formula & symmetry & experimental value & method & density of states within about 0.2 eV of the Fermi level [states/eV per atom] & spin polarisation near the Fermi level [%] & largest spin moment on one atom [μB] \\
\hline
FeNi & P3m1, trigonal & FeNi (alloy, Fm-3m): ordered moment 2.6 μB (for Fe, neutron diffuse scattering) & revPBE & 0.907 & -60.57 & 2.600 \\